Calculated properties

Crystal  Symmetry  System  experiment  Method  Atomic volume [Å³/atom]
Nb$_3$TeBr$_7$  P3m1  -  -  r2SCAN+rVV10  27.3
YScRh2B4  Pmn21  -  -  PBE  12.0
Ti2Tc3CoGe2  P-4m2  -  -  r²SCAN  13.8
SrTe$_2$Cl  Cmcm  -  -  r2SCAN+rVV10  30.2
BaInGaH  P3m1  -  -  r²SCAN  23.7
OsCu$_2$AlSi  I4mm  -  -  r²SCAN  12.4
rock-salt germanium monosulfide  Fm$\bar{3}$m  -  GeS (Pnma): volume 20.48 Å³/atom (diffraction)  r2SCAN+rVV10  19.4
SrCd$_4$  I4/mmm  -  -  r²SCAN  26.8
CaP3  P-1  -  -  r²SCAN  20.3
CsPd$_2$P$_2$  P4/mmm  -  -  r²SCAN  24.4
Tl$_2$HfS$_3$  P2$_1$/m  -  -  r2SCAN+rVV10  25.1
Li2SiF6  Immm  -  -  r2SCAN+rVV10  12.8
Th$_2$SiAs  P4/mmm  -  -  r²SCAN  27.5
Mg$_2$Rh  I4/mmm  -  -  r2SCAN+rVV10  16.7
TlH$_2$SCl  Pmma  -  -  r2SCAN+rVV10  22.9
Cs$_3$Zr$_4$Se$_8$  Pm  -  -  r2SCAN+rVV10  29.3
Na$_2$BeB$_2$O$_5$  C2  -  Na2BeB2O5 (C2/c): volume 10.51 Å³/atom (293 K, diffraction)  r²SCAN  11.3
Cd$_2$(AsO$_4$)F  C2/c  -  volume 14.01 Å³/atom (diffraction)  r²SCAN  14.2
CsCaP  P4/nmm  -  -  r2SCAN+rVV10  34.1
Sr$_2$BeMoN$_4$  I$\bar{4}$  -  -  PBE  14.5
P$_2$Te$_4$O$_{13}$  P2$_1$/c  -  volume 13.76 Å³/atom (diffraction)  r2SCAN+D4  13.8
Sb2Te3  P-3m1  -  Sb2Te3 (R-3m): volume 31.97 Å³/atom (302 K, diffraction)  optB86b-vdW  33.4
CsSrPSe$_2$S$_2$  Pnma  -  -  r2SCAN+rVV10  28.4
FeP2S  P-1  no spin  -  r²SCAN  14.4